Within MACE-MPA-0 (machine-learned potential), MgCd2ZnSe4 in R3m is found to have a second-order elastic constant C44 of 13.36 GPa, a Voigt-Reuss-Hill Poisson ratio ν_VRH of 0.341, a longitudinal wave velocity of the polycrystalline aggregate of 3.729 km/s, a speed of sound (shear waves, polycrystal) of 1.834 km/s and a Debye temperature from elastic constants of 202.5 K.
Within HSE06, ordered Si0.5Ge0.5 in P3m1, No. 156 (remark: without LO-TO splitting) is found to have a maximum zone-center phonon frequency (no LO-TO splitting) of 422 1/cm. Experiment gives Si0.5Ge0.5 (diamond-type random alloy, Fd-3m) a highest zone-centre phonon of 490 cm⁻¹ (film, 300 K, Raman scattering).